Ni2CoMn (Pmmm, #47), uniaxial [010] strain of +0.75%; PET-OMat-S (machine-learned potential); mean atomic volume 11 Å³ per atom
VBiBr6, two-dimensional (2D) nanosheet; DFT-r2SCAN; magnetic moment 0.2 μB per atom
HgCaMg2Te4 (R3m, #160); DFT-PBEsol (remark: doubtful); DOS within ~0.2 eV of E_F 0.161 states/eV per atom
Cu2TaNbO6 (R3), at 6 GPa; DFT-PBEsol; CBM effective mass 0.55 m0
MoTa2VO8 (Cm), +1% biaxial strain in the (001) plane; revPBE; DOS within ~0.4 eV of E_F 0.302 states/eV per atom; spin polarisation near the Fermi level -16.07 %; largest local magnetic moment (spin contribution) 1.958 Bohr magnetons
ordered NiS0.5Te0.5 (P-6m2, #187); SevenNet-l3i5 (machine-learned potential); lowest zone-centre optic mode frequency (negative when imaginary) -66.90 cm⁻¹
ordered CdS0.75Se0.25 (Cm, #8), -3% equibiaxial strain in (001); Stillinger-Weber (force field); mean atomic volume 24 Å³ per atom
cubic diamond (carbon); DFT-HSE06; calculated lowest direct bandgap 7.107 eV; vs observed: smallest direct gap = 7.3 eV (diamond)
GaInSeTe (R3m, #160), -3% equibiaxial strain in (0001); PBE+D3(BJ); lowest zone-centre optic mode frequency (negative when imaginary) 40.98 cm⁻¹
ordered K0.5Li0.5Te (P63/mmc, #194), 1.5 GPa; DFT-r2SCAN; mean atomic volume 33 Å³ per atom
Zr2Nb2N3 (I4/mmm, #139), uniaxial [110] strain of +1.2%; AM05; mean atomic volume 13 Å³ per atom
InPtMn (P63/mmc, #194); DFT-PBE (remark: doubtful); ρ_calc 11.52 g/cc
Zr3Hf4N7 (R-3m, #166), uniaxial [0001] strain of -0.5%; DFT-PBEsol; a-axis length 3.199 angstrom; c lattice constant 54.55 angstrom; ρ_calc 11.19 g/cc; mean nearest-neighbour distance 2.241 angstrom; min. Hf–1NN distance 2.221 angstrom; d_max from Hf to its first coordination shell 2.258 angstrom
PbTi2C (P63/mmc, #194), +0.75% equibiaxial strain in (0001); PET-OMAD-S (machine-learned potential); mean atomic volume 15 Å³ per atom
zincite (zinc monoxide), applied [11-20]–[0001] shear of +4.5%; Tersoff (force field); strain energy 3.038 meV atom⁻¹; shear stress σ_s 1.700 GPa
Ti2NbN3 (Immm), +2% biaxial strain in the (100) plane; DFT-PBE; a-axis length 2.998 angstrom; b lattice parameter 4.399 angstrom; c lattice constant 9.353 angstrom; ρ_calc 6.210 g/cc; mean nearest-neighbour distance 2.141 angstrom; min. N–1NN distance 2.125 angstrom
R-phase bismuth iron oxide, +3% equibiaxial strain in (0001); PBE+U; largest local magnetic moment (spin contribution) 3.826 Bohr magnetons; vs observed: BiFeO3 (R3c): ordered moment = 3.9 μB (for Fe, give or take 0.2, including the spin that spreads onto neighbouring oxygen, at 5 K, by inelastic neutron scattering, on a single crystal)
Mg6S4SeTe (P3m1, #156); PET-MAD-S 1.6 (machine-learned potential); mean atomic volume 25 Å³ per atom
HfSnO4 (P21/c), +1% uniaxial strain along [001]; DFT-PBEsol; d_max from Hf to its first coordination shell 2.082 angstrom; mean ε_trans -0.356 %
PtLu2Li (Fm-3m, #225); DFT-PBEsol; a-axis length 6.794 angstrom; ρ_calc 11.69 g/cc; mean nearest-neighbour distance 2.942 angstrom; min. Pt–1NN distance 2.942 angstrom; d_max from Pt to its first coordination shell 2.942 angstrom
CdPbSeTe (R3m, #160); DFT-PBEsol; mean atomic volume 28 Å³ per atom
HfSnSSe3, sheet, +3% biaxial strain in its plane; DFT-HSE06 (remark: doubtful); electron affinity (EA) 5.7 eV
Al7Ge2Si7 (P3m1, #156); MACE-MPA-0 (machine-learned potential) (remark: without LO-TO splitting); highest phonon wavenumber at q = 0 (without LO–TO splitting) 415 cm⁻¹
CuCo (P3m1, #156), -0.75% equibiaxial strain in (0001); optB88-vdW; mean atomic volume 11 Å³ per atom